DFT results

| Crystal | Symmetry | System | Theory | Result | expt. |
|---|---|---|---|---|---|
| LiNO3 | R-3c | +1% uniaxial strain along [11-20] | PBE0@PBE | calculated bandgap 6.03 eV | - |
| Al$_7$Te$_{10}$ | R32 | +1% isotropic strain within the (10$\bar{1}$0) plane | DFT (PBEsol) | volume 32.0 A^3/atom | - |
| SrCdLi$_2$H$_6$ | P4/mmm | - | DFT (PBEsol) | volume 9.5 A^3/atom | - |
| Sn$_6$NiCo$_2$ | P$\bar{3}$m1 | - | SevenNet-0 (machine-learned potential) | incompressibility 91 GPa | - |
| AgMo | Cmmm | - | DFT-LDA | formation energy from the elements 0.44 eV per atom | - |
| YP | P6$_3$/mmc | - | DFT (PBEsol) | incompressibility 70 GPa | - |
| VGaY$_2$O$_7$ | Cm | - | SevenNet-l3i5 (machine-learned potential) | volume 14.9 A^3/atom | - |
| ordered Ga$_{0.5}$Al$_{0.5}$N | P3m1 | -1.5% isotropic strain within the (0001) plane | r2SCAN meta-GGA | orientationally averaged electronic relative permittivity ε$_r$,∞ 4.721; long-wavelength refractive index n$_∞$ averaged over polarisation directions 2.173; extraordinary minus ordinary refractive index 0.050 | Ga0.5Al0.5N (alloy, P63mc): electronic permittivity = 4.4 (film, in the basal plane, infrared ellipsometry) |